Calculated properties

Within PBEsol, Si2GeN4 [P21/m] is found to have a cell length a of 7.742 Å, a unit cell dimension b of 2.965 Å and a c of 7.772 Å. A neutral Al vacancy (site 3 of 3) in InGa2Al3N6 [Cm] (36-atom cell, from the pure elements) was studied in rSCAN (remark: doubtful: it includes the strain energy of another functional's geometry), where its E_form equals 9.48 eV. The (11-20) surface of SrFCl [P63/mmc] (6.2 Å film) was studied in HSE06@PBE, where its calculated minimum vertical band gap equals 6.166 eV. A Bi dopant on a Ge site (site 5 of 5) in monoclinic ordered Si0.5Ge2.5N4 [Pm] (substituted fraction x = 1/10) was studied in PBE (remark: doubtful), where its cell spin magnetic moment equals 0.500 Bohr magnetons and its maximum atom-resolved spin moment equals 0.112 Bohr magnetons. Within PET-OMat-S (machine-learned potential), a neutral Ni monovacancy (site 2 of 3) in tetragonal V13Ni3 [P4/mmm] (32-atom simulation cell, Ni-rich chemical potentials) is found to have an E_form of 2.07 eV. monoclinic Co2InSb (100) [P21] (film 4.9 angstroms in thickness) was studied in PET-OMat-S (machine-learned potential) (remark: doubtful), where its surface energy γ equals 0.44 J/m^2. Ca3P2O8 [R-3m] was studied in r2SCAN, where its cell length a equals 5.245 Å, its c equals 18.67 Å, its crystal density equals 3.474 g/cm³, its average nearest-neighbor distance ⟨dNN⟩ equals 1.714 Å and its average distance from P to its 4 nearest neighbors equals 1.538 Å. As measured, it has a = 5.249, c = 18.674 Å (diffraction) and a density of 3.47 g/cm³ (tuite). Within PBE, the (11-20) surface of CdInAlO4 [R3m] (5.0 Å film) is found to have an average nearest-neighbor distance ⟨dNN⟩ of 1.958 Å, a separation of the film's two opposite outermost atomic planes of 3.932 Å and a shortest interatomic distance of 1.776 Å. rhombohedral GaAlO3 [R3c] was studied in PBEsol, where its average volume per atom equals 9.1 Å³/atom. Within revPBE, orthorhombic ordered Si0.5Ge0.5 (100) [Iba2] (slab thickness 10.2 Å, H-passivated) (remark: doubtful: the gap is so narrow that the bands may be crossed or inverted) is found to have a calculated energy gap of 0.11 eV. As measured, Si0.5Ge0.5 (alloy, amorphous) has an optical gap of 1.43 eV (film, hydrogenated a-Si,Ge:H, about 50 at.% Ge, magnetron sputtered, Tauc plot). Within PBEsol, a neutral C monovacancy in orthorhombic TaNb2CN2 [Immm] (30-site supercell) is found to have an average nearest-neighbor outward relaxation at the defect site of -0.063 Å and a maximum host-atom displacement of 0.074 Å. Within PET-OMAD-S (machine-learned potential), a (110)-oriented surface of damiaoite (PtIn2) (film 6.8 angstroms in thickness) is found to have a surface energy γ of 0.95 J/m^2. Within SevenNet-l3i5 (machine-learned potential), a Pb dopant on a Cu site in rhombohedral CuGaTe2 [R-3m] (substituted fraction x = 1/7) is found to have a ΔE_sub of -0.12 eV. The (111) surface of Sr2FeH6 [Fm-3m] (17.2 Å film) was studied in PBEsol (remark: doubtful), where its EA equals 1.22 eV. Within PBE, Sc3In2N5 [Immm] (remark: doubtful: it includes the strain energy of another functional's geometry) is found to have a formation enthalpy of -0.98 eV per atom. A neutral O monovacancy (next to 3 Mg and 3 Zn) in monoclinic ordered Mg0.5Zn0.5O [C2/m] (32-atom host supercell, chemical potentials taken from the elemental phases) was studied in PBE, where its E_form equals 4.78 eV.